DFT results

- PbPdS4 [#12]: TASK calculated smallest direct gap 0.910 eV
- HfO6TiW [#1]: r²SCANh (remark: doubtful) calculated smallest direct gap 1.746 eV
- Al2As3In2P [#8], constrained to the Ga2Al2PAs3 lattice: HSE06 hybrid DFT calculated smallest direct gap 1.723 eV
- BaSrPb4Te6 [C2/m], -3.6% uniaxial strain along [010], other dimensions held: HISS+SOC (remark: doubtful: the step to a band edge, which was taken from another method's bands, may not hold here) calculated smallest direct gap 1.084 eV
- GaI4In2Na [#10], uniaxial strain ∥ [001]: +0.75%: WC calculated smallest direct gap 1.319 eV
- ZrSi2O6 [P-31m]: revPBE0 calculated smallest direct gap 6.492 eV
- wurtzite CdS [P63mc], +0.5% uniaxial strain along [1-100]: SCAN0 calculated smallest direct gap 3.009 eV; vs experimental value: unstrained CdS (P63mc): band gap = 2.42 eV (bulk)
- Ca2O3Sr [#71]: DD-r²SCANH calculated smallest direct gap 5.452 eV
- BiNbO4 [#13], constrained to the InNbO4 lattice: HSE12s+SOC calculated smallest direct gap 2.994 eV; vs experimental value: unstrained BiNbO4 (P-1): band gap = 3.36 eV (powder, diffuse reflectance)
- zinc-blende AsGa, uniaxial strain ∥ [001]: +1.5%: HSE06 hybrid DFT calculated smallest direct gap 1.294 eV; vs experimental value: unstrained AsGa (ZnS type, F-43m): band gap = 1.35 eV (298 K)
- CdHgS2 [#115]: HSE06 hybrid DFT calculated smallest direct gap 1.143 eV
- BaFNaS [#129]: HSE06 hybrid DFT calculated smallest direct gap 4.352 eV
- AsMgNaO4 [#82], under 10 GPa: TASK calculated smallest direct gap 6.877 eV
- Ag3TiF7 [R3m], -1% uniaxial strain along [11-20]: HSE06 hybrid DFT calculated smallest direct gap 3.456 eV
- CN4Sn2 [#41], uniaxial strain ∥ [001]: +1.2%: HSE06 hybrid DFT calculated smallest direct gap 2.945 eV
- GeS2 [#122], ε_biax = +1.2% in the (110) plane: HSE06 hybrid DFT calculated smallest direct gap 3.853 eV, energy relative to the unstrained cell 0.992 meV/atom, mean in-plane stress, positive in tension 0.536 GPa
- ClO2Rb [#63], constrained to the CsO2Cl lattice: HISS+SOC calculated smallest direct gap 5.199 eV
- AlInO3 [#160]: MS2 calculated smallest direct gap 2.772 eV
- CdF6Pb [#148]: HSE06 hybrid DFT calculated smallest direct gap 4.284 eV
- Cu2S4SnZn [#111], ε_biax = -2.4% in the (001) plane: HSEsol calculated smallest direct gap 1.228 eV, energy relative to the unstrained cell 6.760 meV/atom, mean in-plane stress, positive in tension -2.444 GPa
- Bi2HfMgO6 [#146], shear strain of +3% between the [11-20] and [0001] directions: SCAN calculated smallest direct gap 3.624 eV
- Be2SSe3Sn2 [#156]: B3LYP calculated smallest direct gap 1.164 eV
- Al4AsB2P5 [#156]: r²SCANh calculated smallest direct gap 1.563 eV
- AlAuTe2 [#122]: HSE06 hybrid DFT calculated smallest direct gap 1.152 eV
- Cs2Bi2O5 [P1]: GW (G₀W₀@PBEsol) calculated smallest direct gap 2.929 eV
- wurtzite GaN [#186], uniaxial strain ∥ [11-20]: -1.2%: rMS-RPBEl calculated smallest direct gap 1.835 eV; vs experimental value: unstrained GaN (2H, P63mc): band gap = 3.5 eV (2 K, gap at Gamma)
- Hg2S5Zn3 [#160], +2% strain along [11-20], no Poisson relaxation: HSE06 hybrid DFT calculated smallest direct gap 1.517 eV, energy relative to the unstrained cell 2.655 meV/atom, uniaxial stress, positive in tension 1.882 GPa
- Ba2F6Zn [#164], uniaxial strain ∥ [0001]: -1.5%: HISS calculated smallest direct gap 9.510 eV
- AgCuHfSe3 [#63]: HSE06 hybrid DFT calculated smallest direct gap 0.989 eV
- As2Be2Sr [#164]: HSE06 hybrid DFT calculated smallest direct gap 1.700 eV, hole mass (harmonic mean over directions) 0.232 m_e
- CMgN2 [#194], shear strain of +6.75% between the [1-100] and [0001] directions: GW (G₀W₀@PBEsol) calculated smallest direct gap 6.302 eV
- CsNa2RhCl6 [R-3]: revTPSS calculated smallest direct gap 2.197 eV